DFT results

When hexagonal Cu2 Ga1 In1 O4 [P-6m2] is calculated with GGA-PBE (remark: without LO-TO splitting), the top optical phonon is 691 cm⁻¹.

When trigonal Nb1 S2 Se2 W1 [P3m1] is calculated with rev-vdW-DF2 (remark: without LO-TO splitting), the top optical phonon is 391 cm⁻¹.

We ran PET-OMAD-S (machine-learned potential) on WNb2 [P-3m1] (+0.5% biaxial strain in the (0001) plane) (remark: without LO-TO splitting) and found that its top optical phonon is 188 cm⁻¹.

We ran PET-MAD-S 1.6 (machine-learned potential) on orthorhombic ordered Sn0.5Si0.5O2 [Cmmm] (remark: without LO-TO splitting) and found that its top optical phonon is 851 cm⁻¹.

When unstrained Ca1 F2 (fluorite, Fm-3m) is measured, the highest zone-centre phonon is 320 cm⁻¹ (Raman spectroscopy). When cubic Ca1 F2 [Fm-3m] (under uniaxial strain of -0.5% in the [001] direction) is calculated with PBE+D3(BJ) (remark: without LO-TO splitting), the top optical phonon is 324 cm⁻¹.

We ran MACE-MPA-0 (machine-learned potential) on rhombohedral N4 Nb1 Ti2 V1 [R3m] (remark: without LO-TO splitting) and found that its top optical phonon is 554 cm⁻¹.

We ran r²SCAN on tetragonal N2 Nb1 Zr1 [P4/mmm] (with the lattice vectors of HfZrN2) (remark: without LO-TO splitting) and found that its top optical phonon is 477 cm⁻¹.

When trigonal ordered CdSe0.5Te0.5 [P3m1] is calculated with GGA-PBEsol (remark: without LO-TO splitting), the top optical phonon is 176 cm⁻¹.

In experiments on LaB6 (Pm-3m) at ambient pressure, the highest zone-centre phonon is 1256 cm⁻¹ (single crystal, A1g mode, highest of the Raman-active modes, Raman scattering). When LaB6 [Pm-3m] (at 8 GPa) is calculated with GGA-PBEsol (remark: without LO-TO splitting), the top optical phonon is 1368 cm⁻¹.

When trigonal Ge2 O5 Sn1 Zn1 [P3m1] is calculated with r²SCAN+rVV10 (remark: without LO-TO splitting), the top optical phonon is 620 cm⁻¹.

When rhombohedral Mo1 Rh1 [R-3m] is calculated with GGA-PBEsol (remark: without LO-TO splitting), the top optical phonon is 185 cm⁻¹.

When tetragonal B1 In1 P2 [P-4m2] is calculated with LDA (remark: without LO-TO splitting), the top optical phonon is 651 cm⁻¹.

Measurements on ZnS (F-43m) find a highest zone-centre phonon of 277 cm⁻¹ (Raman scattering at room temperature). We ran GGA-PBEsol on zinc-blende ZnS [F-43m] (remark: without LO-TO splitting) and found that its top optical phonon is 280 cm⁻¹.

As measured, Ge (P63/mmc) has a highest zone-centre phonon of 299 cm⁻¹ (4-layer polytype, powder, Raman). We ran GFN1-xTB (tight binding) on hexagonal-diamond Ge [P63/mmc] (remark: without LO-TO splitting) and found that its top optical phonon is 232 cm⁻¹.

We ran GFN1-xTB (tight binding) on trigonal Al1 As3 Ga2 [P3m1] (+2% [11-20] uniaxial strain, lateral dimensions fixed) (remark: without LO-TO splitting) and found that its top optical phonon is 321 cm⁻¹.

When tetragonal K1 Mg1 Sb1 [P4/nmm] is calculated with LDA (remark: without LO-TO splitting), the top optical phonon is 272 cm⁻¹.

We ran SevenNet-0 (machine-learned potential) on hexagonal Fe1 H1 I1 [P63/mmc] (remark: not the ground state; doubtful: it relaxed to a cell whose proportions differ from the given one's by over 8%; without LO-TO splitting) and found that its top optical phonon is 3121 cm⁻¹.

When trigonal ordered Mg0.5Zn0.5O [P3m1] ((0001) plane strained biaxially by +2%) is calculated with PET-OMat-S (machine-learned potential) (remark: without LO-TO splitting), the top optical phonon is 498 cm⁻¹.

When hexagonal Cr1 Mo1 N2 [P63/mmc] is calculated with MACE-MPA-0 (machine-learned potential) (remark: without LO-TO splitting), the top optical phonon is 599 cm⁻¹.

We ran LDA on CuAl [Pm-3m] (remark: without LO-TO splitting) and found that its top optical phonon is 263 cm⁻¹.

When Al2PAs [P-4m2] (+1.8% shear strain between [100] and [001]) is calculated with LDA (remark: without LO-TO splitting), the top optical phonon is 422 cm⁻¹.

When InGaTe2 [R3m] is calculated with PBE+D3(BJ) (remark: without LO-TO splitting), the top optical phonon is 240 cm⁻¹.

When cubic H2 Y1 [Fm-3m] (with the lattice vectors of LaH2) is calculated with PET-OMAD-S (machine-learned potential) (remark: without LO-TO splitting), the top optical phonon is 847 cm⁻¹.

When HgZn2SeTe2 [I-4m2] is calculated with PET-OMat-S (machine-learned potential) (remark: without LO-TO splitting), the top optical phonon is 180 cm⁻¹.

When orthorhombic ordered In0.75Ga0.25Se [Cmmm] is calculated with GGA-PBEsol (remark: without LO-TO splitting), the top optical phonon is 148 cm⁻¹.

We ran GGA-PBEsol on trigonal Ga6 N5 P1 [P31m] (remark: without LO-TO splitting) and found that its top optical phonon is 647 cm⁻¹.

As measured, MgSiN2 (Pna21) has a highest zone-centre phonon of 1026 cm⁻¹ (wurtzite-derived orthorhombic, powder, Raman). We ran GGA-PBE on beta-NaFeO2-type MgSiN2 (remark: without LO-TO splitting) and found that its top optical phonon is 931 cm⁻¹.

When trigonal Be3 Cd3 S5 Se1 [P3m1] is calculated with GGA-PBEsol (remark: without LO-TO splitting), the top optical phonon is 634 cm⁻¹.

We ran MACE-MPA-0 (machine-learned potential) on trigonal ordered Ge0.75Si0.25 [P3m1] (ε_biax = +2.4% in the (0001) plane, all other strains zero) (remark: without LO-TO splitting) and found that its top optical phonon is 311 cm⁻¹.

We ran GGA-PBE on Hf4AlN3 [P63/mmc] (remark: without LO-TO splitting) and found that its top optical phonon is 536 cm⁻¹.

We ran PET-OMAD-S (machine-learned potential) on rhombohedral C1 Hf1 N4 Ti4 [R3m] (remark: without LO-TO splitting) and found that its top optical phonon is 670 cm⁻¹.

We ran GGA-PBEsol on rhombohedral C2 Si1 Ti1 [R3m] ((0001) plane strained biaxially by +1%) (remark: without LO-TO splitting) and found that its top optical phonon is 745 cm⁻¹.